* AgAuZrHf in P4mm, #99: r2SCAN D(E) averaged from about 0.4 eV below to about 0.4 eV above E_F 0.491 states/eV per atom
* Zn2Ni6Ge in P-62m, #189, V_Ni^{0} (13-fold site), supercell of 27 atoms: PBEsol D(E) averaged from about 0.4 eV below to about 0.4 eV above E_F 0.884 states/eV per atom
* ZrRhZnIn in F-43m, neutral Zn vacancy, 32-atom cell: HSE06 D(E) averaged from about 0.4 eV below to about 0.4 eV above E_F 0.410 states/eV per atom
* Y8SiBi3Te4 in R-3m, #166, Y_Te^{0} (site 1 of 2), supercell of 32 atoms: HSE06 D(E) averaged from about 0.4 eV below to about 0.4 eV above E_F 0.398 states/eV per atom
* SnMoTe4 in P-6m2, neutral Sn interstitial, 24-atom cell: r2SCAN D(E) averaged from about 0.4 eV below to about 0.4 eV above E_F 0.335 states/eV per atom
* Ru8V in I4/mmm, #139: LDA D(E) averaged from about 0.4 eV below to about 0.4 eV above E_F 1.168 states/eV per atom
* Al7AgPt5Ru2 in Cm, #8, Ge_Al (site 4 of 7), 1/21 substitution: r2SCAN+SOC (remark: doubtful: the cells may differ in a second way, such as a distortion that only some of them made, so their differences needn't come from the stated change) D(E) averaged from about 0.4 eV below to about 0.4 eV above E_F 0.564 states/eV per atom
* Ti3Pt5 in P4/mmm: r2SCAN D(E) averaged from about 0.4 eV below to about 0.4 eV above E_F 0.524 states/eV per atom
* Pd6YCa in P-6m2, #187, V_Pd^{0} (site 1 of 2), supercell of 24 atoms: SCAN+rVV10 D(E) averaged from about 0.4 eV below to about 0.4 eV above E_F 0.646 states/eV per atom
* tantalum disulfide in R-3m, #166, O_S (site 1 of 2), 1/16 substitution: HSE06+D3(BJ) D(E) averaged from about 0.4 eV below to about 0.4 eV above E_F 0.335 states/eV per atom
* HfZr2Ti4N7 in R3m, B substituting for N (site 7 of 7), 14.3% B: HSE06 D(E) averaged from about 0.4 eV below to about 0.4 eV above E_F 0.284 states/eV per atom
* AlTa5Si2 in Fmmm, #69, Sn_Al, 1/4 substitution: r2SCAN+SOC D(E) averaged from about 0.4 eV below to about 0.4 eV above E_F 0.260 states/eV per atom
* In5Ag2 in I4/mmm, #139, Al_In (site 2 of 3), 1/25 substitution: PBEsol D(E) averaged from about 0.4 eV below to about 0.4 eV above E_F 0.395 states/eV per atom
* CuKFCl2 in I4/mcm, #140: BEEF-vdW D(E) averaged from about 0.4 eV below to about 0.4 eV above E_F 0.247 states/eV per atom
* YPd4P2 in P42/mnm, neutral Pd vacancy, 28-atom cell: r2SCAN+rVV10 D(E) averaged from about 0.4 eV below to about 0.4 eV above E_F 0.563 states/eV per atom
* Al3ZnCa3Ge2 in P31m, #157: r2SCAN+SOC D(E) averaged from about 0.4 eV below to about 0.4 eV above E_F 0.289 states/eV per atom
* Mo4Nb3 in R-3, #148, Ta_Nb, doped with 16.7% tantalum: PBEsol D(E) averaged from about 0.4 eV below to about 0.4 eV above E_F 0.605 states/eV per atom
* FeMnSi2 in P4/mmm, #123: rSCAN (remark: doubtful: a missing or small moment may come from starting with too little spin, or none) D(E) averaged from about 0.4 eV below to about 0.4 eV above E_F 0.702 states/eV per atom
* Y8C3NS4 in R-3m, neutral S vacancy (site 1 of 2), 32-atom cell: PBEsol D(E) averaged from about 0.4 eV below to about 0.4 eV above E_F 0.234 states/eV per atom
* L10 CoPt in P4/mmm: PBEsol+SOC D(E) averaged from about 0.4 eV below to about 0.4 eV above E_F 1.235 states/eV per atom, largest single-site spin moment (m_max) 1.832 μB, maximum on-site orbital magnetic moment (absolute value) 0.096 μB; vs expt.: ordered moment = 1.7 μB (for Co, on a powder)
* SnZnNb14 in P4/mmm, #123, Zr_Nb (site 1 of 5), 1/28 substitution: N12 D(E) averaged from about 0.4 eV below to about 0.4 eV above E_F 1.114 states/eV per atom
* LaBa3Te4 in Cmmm, #65, Ca_Ba (site 1 of 2), 1/12 substitution: HSEsol D(E) averaged from about 0.4 eV below to about 0.4 eV above E_F 0.282 states/eV per atom
* Ti6CSb2 in P-62m, #189, B_C, 1/6 substitution: SOGGA D(E) averaged from about 0.4 eV below to about 0.4 eV above E_F 0.909 states/eV per atom
* Au5In6Sb4 in P1: HSE06 D(E) averaged from about 0.4 eV below to about 0.4 eV above E_F 0.321 states/eV per atom
* Sc10Ga3Sb3 in P-62m, neutral Ga-on-Sb antisite, 32-atom cell: r2SCAN+SOC D(E) averaged from about 0.4 eV below to about 0.4 eV above E_F 0.684 states/eV per atom
* AlZnCu2Te4 in I-42m, #121, Cl_Te, 1/16 substitution: HSEsol D(E) averaged from about 0.4 eV below to about 0.4 eV above E_F 0.312 states/eV per atom
* ZrScCo4Al2 in P4/mmm: rev-vdW-DF2 D(E) averaged from about 0.4 eV below to about 0.4 eV above E_F 0.611 states/eV per atom, DOS spin polarization near E_F 14.44 %, largest single-site spin moment (m_max) 0.421 μB
* GaCu2Y2 in C2/m, #12: r2SCAN (remark: doubtful: the average over energy may be far from the value at the Fermi level itself, and can even change the other way) D(E) averaged from about 0.4 eV below to about 0.4 eV above E_F 0.706 states/eV per atom
* ordered Zr0.5Ti0.5Se2 in P2/m, #10: HSE06+D3(BJ) D(E) averaged from about 0.4 eV below to about 0.4 eV above E_F 0.053 states/eV per atom
* AgZnRh4Sc2B in I4mm, #107: HSE06 D(E) averaged from about 0.4 eV below to about 0.4 eV above E_F 0.166 states/eV per atom, G_VRH 55.35 GPa, VRH Young's modulus 149.2 GPa, highest Γ-point phonon frequency of the simulation cell 605.7 cm^-1, enthalpy of mixing ΔH_mix from the I4/mmm end members Sc2Rh4Zn2B and Sc2Rh4Ag2B -12.19 meV atom⁻¹, ν_VRH 0.348
* Al2IrCr in Fm-3m, #225, Cr_Ir^{0}, supercell of 32 atoms: PBEsol D(E) averaged from about 0.4 eV below to about 0.4 eV above E_F 0.447 states/eV per atom, DOS spin polarization near E_F -41.32 %, M_tot per cell 24.27 μB, largest single-site spin moment (m_max) 2.748 μB
* In2SnGeP4 in Fmm2, #42, In_Sn^{0}, supercell of 32 atoms: HISS D(E) averaged from about 0.4 eV below to about 0.4 eV above E_F 0.093 states/eV per atom